Computed values

PdFeOTe (P4/nmm) was studied in PBEsol+DMFT, where its calculated band gap equals 0.00 eV.

Ca2Zr3O8 (C2/m, no. 12) was studied in hybrid DFT (HSE06), where its calculated band gap equals 5.41 eV.

Bi4Se3SCl4 (Pm) was studied in vdW-DF-C09, where its calculated band gap equals 1.56 eV.

A (1 0 0)-oriented surface of AlGa2N3 (Cmc2_1, no. 36) (4.7 Å film) was studied in HSE06@PBE, where its calculated band gap equals 2.69 eV. Experiment gives AlGa2N3 (alloy, P63mc) a band gap of 4.09 eV (film, photoluminescence peak).

Li3PSe4 (Pmn21) was studied in DD-r2SCANH, where its calculated band gap equals 3.59 eV.

Within DFT (r2SCAN), MnRh3Pt (P2_1/m, no. 11) (remark: not the ground state) is found to have a calculated band gap of 0.00 eV.

DyOF (R-3m, no. 166) was studied in hybrid DFT (HSE06) (remark: doubtful: the run may have ended in a false, metastable or unconverged electronic or spin state), where its calculated band gap equals 0.00 eV.

Within HISS, a 2D sheet of HMnCl3 (P-1, no. 2) (1 layer) (remark: not the ground state) is found to have a calculated band gap of 5.64 eV.

A (10-10)-oriented surface of RbAgF2 (R-3m, no. 166) (4.7 Å film) was studied in hybrid DFT (HSE06), where its calculated band gap equals 3.51 eV.

A (0001)-oriented surface of Fe6Ga (R-3m, no. 166) (11.4 Å film) was studied in PBEsol+DMFT, where its calculated band gap equals 0.00 eV.

Within DFT (LDA), a (1 0 0)-oriented surface of MgZn4Se5 (I-4, no. 82) (9.0 Å film) is found to have a calculated band gap of 1.14 eV.

A (0 0 1)-oriented surface of KAuCl4 (P2_1/c, no. 14) (6.0 Å film) was studied in hybrid DFT (HSE06), where its calculated band gap equals 3.13 eV.

Within DFT-PBEsol, BaI4 (P-1) is found to have a calculated band gap of 1.58 eV.

Within hybrid DFT (HSE06), a (10-10)-oriented surface of Y6MnSn2 (P-62m, no. 189) (20.9 Å film) is found to have a calculated band gap of 0.00 eV.

LaAg2Al2 (I4/mmm, no. 139) was studied in DFT-PBEsol, where its calculated band gap equals 0.00 eV.

A (0 1 0)-oriented surface of Ga3Al2As4Sb (Cm, no. 8) (8.2 Å film) was studied in HSE12s, where its calculated band gap equals 1.56 eV.

A (1 0 0)-oriented surface of Al5P3Sb2 (Imm2, no. 44) (6.1 Å film) was studied in DFT (LDA) (remark: doubtful: the gap is so narrow that the bands may be crossed or inverted), where its calculated band gap equals 0.13 eV.

The (100) surface of HfCoSi (P4/nmm) (9.2 Å film) was studied in BEEF-vdW, where its calculated band gap equals 0.00 eV.

Ni4Au2Ag3 (C2/m) was studied in hybrid DFT (HSE06), where its calculated band gap equals 0.00 eV.

Within hybrid DFT (HSE06), the (010) surface of VCr5 (Cmmm) (6.0 Å film) is found to have a calculated band gap of 0.00 eV.

The (100) surface of Rh2InSn (I4/mmm) (6.5 Å film) was studied in hybrid DFT (HSE06), where its calculated band gap equals 0.00 eV.

Yb3AgHg2Ge3 (Amm2, no. 38) was studied in HSE12, where its calculated band gap equals 0.00 eV.

Within PBEsol+DMFT, MgNbZn2 (P4/mmm, no. 123) is found to have a calculated band gap of 0.00 eV.

HfV5 (P2/m, no. 10) was studied in hybrid DFT (HSE06), where its calculated band gap equals 0.00 eV.